First-principles data

| formula | symmetry | system | expt. | functional | remark | result |
|---|---|---|---|---|---|---|
| AlGaN₂ | P3m1 | -2.4% biaxial strain in the (11-20) plane, other dimensions held | Al0.5Ga0.5N (alloy, P63mc): electronic permittivity 4.4 (film, in the basal plane, infrared ellipsometry) | DFT (PBE) | - | lowest optical phonon at the zone centre (negative if imaginary) 113.7 cm⁻¹; mean electronic relative permittivity 5.043; long-wavelength refractive index (mean over directions) 2.246 |
| rutile vanadium(IV) oxide | - | - | - | rSCAN | - | net moment 0.33 μB per atom |
| AlB₇N₈ | Pmm2 | - | - | optB88-vdW | - | calculated smallest direct gap 3.072 eV |
| Hg₂Zn₂S₃Se | R3m | - | - | Stillinger-Weber (force field) | without LO-TO splitting | top optical phonon 446 cm⁻¹ |
| MnB₂ (manganese diboride) | P6/mmm | +2.25% biaxial strain in the (0001) plane | unstrained MnB2 (P6/mmm): a = 3.009, c = 3.039 Å, density 5.3 g/cm³ | DFT (PBEsol) | - | lattice constant a 3.057 Å; lattice constant c 2.844 Å; density 5.523 g/cm³; mean distance to the nearest neighbour 1.932 Å; shortest distance from Mn to its first shell of neighbours 2.267 Å; longest distance from Mn to its first shell of neighbours 2.267 Å |
| AlGa₄InAs₆ | R3 | on the lattice of InGa4AlP6 | - | r2SCAN+D4 | - | mean electron mass 0.13 electron masses |
| HfPt5 | F-43m | at 10 GPa | - | DFT (PBE) | - | lattice constant a 7.305 Å; density 19.66 g/cm³; mean distance to the nearest neighbour 2.726 Å; mean distance from the Pt site to its first shell of neighbours 2.774 Å |
| ScGe2TaO6 | Fm-3m | at 4.5 GPa | - | TPSS | - | volume 12.6 Å³ per atom |
| nevskite (bismuth monoselenide) | P3̄m1 | +1.5% biaxial strain in the (0001) plane | - | DFT-LDA | - | energy relative to the unstrained cell 3.144 meV/atom; mean in-plane stress, positive in tension 1.202 GPa |
| Ti₃HfC₂N₂ | Pmm2 | -1.5% uniaxial strain along [010] | - | PET-OMAD-S (machine-learned potential) | - | volume 10.1 Å³ per atom |
| Sn₂TiS₃Se₃ | - | nanosheet, +0.5% uniaxial strain along a shortest lattice vector | - | r2SCAN meta-GGA | doubtful | electron affinity 6.02 eV |
| MoAl₆O₁₂ | R3̄ | - | - | DFT (PBEsol) | - | shear modulus (Hill average) 118.3 GPa; Young's modulus (Hill average) 302.6 GPa; elastic constant C11 381.9 GPa; elastic constant C12 135.4 GPa; elastic constant C13 164.4 GPa |
| InCuAgPt | Pmmm | - | - | WC | - | density of states within about 0.2 eV of the Fermi level 0.396 states/eV per atom; mean Fermi velocity 7.102 10⁵ m/s |
| Zn₇MgO₈ | P3m1 | - | - | HSE06 hybrid DFT | - | calculated band gap 2.54 eV |
| Ti₃NbSi₂Ge₂ | Pmmm | -2% uniaxial strain along [001] | - | r2SCAN meta-GGA | - | volume 15.5 Å³ per atom |
| PbHfSb2S2 | P4mm | - | - | DFT (PBE) | doubtful | density of states within about 0.2 eV of the Fermi level 0.025 states/eV per atom |
| ZrS3 | P21/m | -1% biaxial strain in the (001) plane | - | MACE-MPA-0+D3(BJ) (machine-learned potential) | - | energy relative to the unstrained cell 1.756 meV/atom; mean in-plane stress, positive in tension -1.377 GPa |
| Ba2CoSe2O6Cl2 | Pnnm | -1% uniaxial strain along [010] | unstrained Ba2CoSe2O6Cl2 (Pnnm): volume 17.72 Å³/atom (293 K, diffraction) | DFT (PBEsol) | - | volume 17.3 Å³ per atom |
| Hf3S4Se2 | - | sheet, -1% uniaxial strain in its plane, at right angles to a shortest lattice vector | - | GLLB-SC | - | calculated smallest direct gap 2.053 eV |
| Hf₂CaBaO₆ | Amm2 | - | - | rSCAN | doubtful | hole mass (harmonic mean over directions) 1.701 m_e |
| In₃NiY₁₀ | P6₃/mmc | - | - | DFT (PBE) | - | largest spin moment on one atom 0.000 μB |
| TaVO₄ | P4̄m2 | - | - | rev-vdW-DF2 | - | energy of formation -2.66 eV per atom |
| ZnNaP | P4/nmm | - | a = 4.066 Å | DFT (PBEsol) | - | density 3.605 g/cm³; mean distance to the nearest neighbour 2.637 Å; lattice constant a 4.006 Å; lattice constant c 6.852 Å; mean distance from the P site to its 4 nearest neighbours 2.474 Å |
| Al₃In₂N₅ | R3̄m | +2.4% biaxial strain in the (0001) plane | - | DFT (PBE) | - | lattice constant a 3.131 Å; lattice constant c 37.70 Å; density 5.925 g/cm³; mean distance to the nearest neighbour 2.161 Å; shortest distance from N to its first shell of neighbours 2.117 Å; longest distance from N to its first shell of neighbours 2.323 Å |
| BaPtCd | P-6m2 | - | - | DFT (PBEsol) | - | density of states within about 0.2 eV of the Fermi level 0.363 states/eV per atom; mean Fermi velocity 5.655 10⁵ m/s; shear modulus (Hill average) 9.04 GPa; Young's modulus (Hill average) 25.62 GPa; elastic constant C11 88.40 GPa; elastic constant C12 84.65 GPa |
| ZnTiO₃ (zinc metatitanate) | Pna2₁ | +3% biaxial strain in the (001) plane | - | rigid-ion Morse (force field) | doubtful; without LO-TO splitting | top optical phonon 788 cm⁻¹ |
| ZrSi₅N₈ | I4̄ | - | - | GFN1-xTB (tight binding) | - | volume 11.0 Å³ per atom |
| CrNiSe2 | P-3m1 | +1.6% uniaxial strain along [1-100] | - | WC | - | density of states within about 0.2 eV of the Fermi level 0.614 states/eV per atom; spin polarisation near the Fermi level 53.75 %; largest spin moment on one atom 2.827 μB |
| CoSi (cobalt monosilicide) | Pmmn | - | - | r2SCAN meta-GGA | - | net moment 0.28 μB per atom |
| Mo₂W₂SeTe₇ | P3m1 | - | - | rev-vdW-DF2 | - | energy of formation -0.20 eV per atom |
| W (wolfram) | Im3̄m | - | C44 151 GPa (bcc, single crystal, 298 K), Poisson's ratio 0.28 (polycrystal, 295 K), longitudinal speed of sound 5220 m/s (298 K, annealed), transverse speed of sound 2887 m/s, or 2.887 km/s (293 K, annealed), Debye temperature 400 K (bcc) | DFT (PBE) | - | elastic constant C44 145.2 GPa; Poisson's ratio (Hill average) 0.288; longitudinal speed of sound in a polycrystal 5.160 km/s; transverse speed of sound in a polycrystal 2.814 km/s; elastic Debye temperature 369.9 K |
| Sc₂CdTe₄ | I4̄ | - | - | HSEsol | - | calculated smallest direct gap 2.561 eV |